Calculated properties

Crystal & Symmetry & System & Functional & Remark & Result & expt. \\
\hline
trigonal H$_{2}$Cd$_{2}$O$_{3}$ & P-3m1, #164 & - & HSE06+D3(BJ) & - & calculated band gap E$_{g}$ 2.26 eV & - \\
monoclinic Fe$_{2}$Al$_{3}$Ga & C2, #5 & -0.5% biaxial strain in the (001) plane & GGA-PBEsol & - & elastic strain energy 0.647 meV atom⁻¹; mean in-plane normal stress in the tension-positive convention -1.671 GPa & - \\
monoclinic KInS & P2$_{1}$/m, #11 & - & GGA-PBEsol & doubtful & one-third of the trace of the high-frequency dielectric tensor 7.562; n$_{avg}$ (long-wavelength limit, mean over directions) 2.750 & - \\
trigonal LaCuS$_{2}$ & P3m1, #156 & at 2 GPa & r²SCAN+D3(BJ) & - & calculated lowest direct bandgap 2.171 eV & - \\
tetragonal Ca$_{3}$MgCdAl & I4/mmm, #139 & - & GGA-PBEsol & - & incompressibility 34 GPa & - \\
hexagonal HfCuSn & P6$_{3}$mc, #186 & - & DFT-LDA & doubtful: it includes the strain energy of another functional's geometry & enthalpy of formation -0.34 eV atom⁻¹ & - \\
tetragonal Sr$_{2}$Cr$_{3}$As$_{2}$O$_{2}$ & I-4m2, #119 & - & mBEEF & - & near-Fermi-level density of states (DOS, window half-width ≈ 0.2 eV) 0.340 states/eV per atom; spin polarization ratio near the Fermi energy 18.39 %; largest atomic spin magnetic moment 3.540 Bohr magnetons & Sr2Cr3As2O2 (I4/mmm): ordered moment = 2.68 μB (for Cr, neutron powder diffraction) \\
orthorhombic RhPt$_{5}$ & Cmmm, #65 & -1.5% biaxial strain in the (010) plane & MACE-MPA-0 (machine-learned potential) & - & elastic strain energy 5.186 meV atom⁻¹; mean in-plane normal stress in the tension-positive convention -3.774 GPa & - \\
cubic germania (GeO$_{2}$) & Fm-3m, #225 & - & LAK & - & enthalpy of formation -1.13 eV atom⁻¹ & GeO2 (phase not stated): formation enthalpy = -538 kJ/mol (298 K) \\
cubic IrAg$_{7}$ & Fm-3m, #225 & - & HSE & - & ν$_{H}$ 0.360; longitudinal sound speed in the polycrystalline material 3.716 km/s; S-wave velocity of the polycrystalline material 1.739 km/s; Debye temperature from elastic constants 226.7 K & - \\
orthorhombic C1 Mo1 N2 Ta2 & Ama2 & - & r²SCAN+rVV10 & - & cell volume per atom 11.2 Å3/atom & - \\
tetragonal RuTaO$_{4}$ & I4$_{1}$md, #109 & - & r²SCAN & - & cell volume per atom 11.2 Å3/atom & - \\
tetragonal FeCo$_{2}$Mg$_{4}$ & I4/mmm, #139 & on the lattice of FeCo2Al4 & GGA-PBEsol & - & avg. NN distance r$_{NN}$ 2.436 Å; ⟨d$_{NN}$⟩ (Mg site, 6-fold coordination) 2.436 Å & - \\
rhombohedral RbCu$_{4}$P$_{3}$ & R-3m, #166 & - & MACE-MPA-0 (machine-learned potential) & - & cell volume per atom 18.5 Å3/atom & - \\
tetragonal MgMoRh$_{2}$ & P4/mmm, #123 & - & v2-sregTM & - & near-Fermi-level density of states (DOS, window half-width ≈ 0.2 eV) 0.697 states/eV per atom & - \\
tetragonal W$_{2}$IrRh & I4/mmm, #139 & - & MACE-MPA-0 (machine-learned potential) & - & isotropic shear modulus μ (Hill approximation) 190.4 GPa; isotropic Young's modulus in the Voigt–Reuss–Hill (VRH) scheme 481.4 GPa; elastic tensor component C$_{11}$ 525.3 GPa; elastic tensor component C$_{12}$ 282.0 GPa; elastic tensor component C$_{13}$ 203.5 GPa; elastic tensor component C$_{33}$ 632.3 GPa & - \\